formula	space group	case	method	calculated band gap [eV]	lab value
SnGePb6	P-42m	-	DFT (LDA)	0.00	-
ordered Sn0.5Si0.125Ge0.375	P3m1	(0001) plane strained biaxially by -1.5%	DFT (LDA)	0.00	-
GeSi7	P-43m	+1% uniaxial strain along [111]	GW (G0W0 from PBE)	0.83	-
ordered Ge0.75Si0.25O2	C2/m	-0.8% uniaxial strain parallel to [001]	WC	2.36	-
BeZnS2	R3m	(0001) plane strained biaxially by +3%	HSE06+D3(BJ)	4.09	-
YOs3AlSi	P63/mmc	-	LDA (VWN)	0.00	-
scandium aluminate	I4/mcm	-	DFT (r2SCAN)	3.19	-
Bi3SbSe6	-	sheet	DFT (PBEsol)	0.67	-
TiSi2O6	C222	sheared by +1.5% between the [001] and [100] axes	hybrid DFT (HSE06)	5.86	-
alpha-quartz-type boron phosphate	-	-	PBE0@PBE	10.30	-
gallium phosphide	R-3m	-	AM05	0.74	GaP (phase not stated): band gap = 2.32 eV (77 K)
CdSe	P63mc	on the lattice of CdS	HSE06@PBE	1.80	unstrained CdSe (hexagonal, P63mc): band gap = 1.74 eV
tausonite (strontium titanate)	-	(001) plane strained biaxially by +1.6%	GW (G0W0 from PBE)	3.27	unstrained SrTiO3 (cubic perovskite, Pm-3m): band gap = 3.2 eV
ordered SrZr0.5Ti0.5O3	I4/m	+3% biaxial (110) strain at constant perpendicular cell length	optB88-vdW	2.42	-
cubic perovskite lead metastannate	-	-	HSEsol	2.55	PbSnO3 (Fd-3m): band gap = 2.8 eV (powder, UV-vis diffuse reflectance)
cadmium iodide	-	free-standing 2D crystal	DFT (PBEsol)	2.44	-